Computed values

| Formula | Space group | System | Theory | Remark | Result | observed |
|---|---|---|---|---|---|---|
| Cu2C2N2SeS | P3m1 | m/n superlattice, m = 2, n = 2 | DFT-PBEsol | - | volume 18 Å³/atom | - |
| Zn2AuCdY4 | Pmm2 | m/n superlattice, m = 1, n = 1 | MACE-MPA-0 (machine-learned potential) | - | shear modulus (Hill average) 30.10 GPa; Young's modulus (Hill average) 77.51 GPa; highest zone-centre vibration of the computed cell 146.1 cm⁻¹; Poisson's ratio (Hill average) 0.287; longitudinal speed of sound in a polycrystal 3.827 km/s; transverse speed of sound in a polycrystal 2.090 km/s | - |
| Pd4Mn4Co2PtFe | P1 | m/n superlattice, m = 2, n = 2 | DFT (r2SCAN) | not the ground state | volume 14 Å³/atom | - |
| MoPt2-type Ni2V | - | - | optB86b-vdW | - | formation energy -0.3 eV/atom | - |
| Mg2SrBaP2H2 | P3m1 | m/n superlattice, m = 2, n = 2 | hybrid DFT (HSE06) | - | calculated band gap 2.4 eV | - |
| Pb2Sb2O4ICl | Amm2 | - | DFT (r2SCAN) | - | volume 21 Å³/atom | - |
| GaLaTe2 | Pmn2_1 | - | DFT (r2SCAN) | - | density 6.447 g/cm³; mean distance to the nearest neighbour 2.955 Å; lattice constant a 4.544 Å; lattice constant b 8.344 Å; lattice constant c 6.301 Å; mean distance from Te to its nearest neighbour 2.914 Å | - |
| Sr4SeSTe2 | Pmm2 | - | LAK | - | calculated band gap 2.2 eV | - |
| AgCuAuInBi2 | Pmm2 | 1 + 1 superlattice | DFT (r2SCAN) | - | mean distance from Cu to its 8 nearest neighbours 2.800 Å | - |
| In4SeS | Amm2 | - | OFR2 | - | density of states within about 0.4 eV of the Fermi level 0.271 states/eV per atom | - |
| Pb2Bi2S5 | - | sheet, two layers, turned 180°, S over a deeper S | rev-vdW-DF2 | - | binding energy of the two layers 0.284 J/m² | - |
| Ge3SSeTe | Imm2 | - | hybrid DFT (HSE06) | - | calculated band gap 0.3 eV | - |
| Ni2CaGeSi | P4/nmm | - | DFT-PBEsol | - | volume 15 Å³/atom | - |
| PtNiFeV | P4/mmm | m/n superlattice, m = 1, n = 1 | DFT (LDA) | doubtful | formation energy -0.3 eV/atom | - |
| Pb4SrBa | P2_1/m | m/n superlattice, m = 2, n = 2 | DFT (r2SCAN) | - | mean distance from Ba to its 6 nearest neighbours 3.507 Å; mean distance from Sr to its 6 nearest neighbours 3.417 Å | - |
| Ti2CdAu | P21/m | 4 + 4 superlattice | DFT (r2SCAN) | - | mean distance from Au to its 14 nearest neighbours 3.015 Å; mean distance from Cd to its 14 nearest neighbours 3.080 Å | - |
| InMg2Rh3 | P4/mmm | - | hybrid DFT (HSE06) | - | formation energy -0.7 eV/atom | - |
| PbSi5 | P2_1/m | - | DFT (LDA) | doubtful: it includes the strain energy of another functional's geometry | formation energy 0.2 eV/atom | - |
| GaInP2 | P3m1 | m/n superlattice, m = 1, n = 1 | DFT (LDA) | - | bulk modulus 80 GPa | - |
| LuOBr | - | atomically thin sheet, parallel-stacked bilayer, Br on top of O | HISS+SOC | - | ionization potential 8.2 eV | - |
| chalcopyrite CuInSe2 | I-42d | - | N12 | - | volume 24 Å³/atom | volume 24.26 Å³/atom (diffraction) |
| PdV2 | P4/nmm | - | AM05 | - | calculated band gap 0.0 eV | - |
| Hf4MnFeIr2 | P4/nmm | 2 + 2 superlattice | PBEsol+DMFT | - | largest lasting moment of a d shell in the paramagnet 0.931 μB; largest instantaneous moment of a d shell 1.855 μB; mass enhancement of the quasiparticles 1.986 | - |
| Ga2Se2Te | I41md | - | DFT-PBEsol | - | onset of strong absorption (10 per μm) 2.409 eV; reflectance at 589 nm 30.15 %; refractive index at 589 nm 3.417; extinction coefficient at 589 nm 0.239; refractive index at 193 nm 1.773; extinction coefficient at 193 nm 2.055 | - |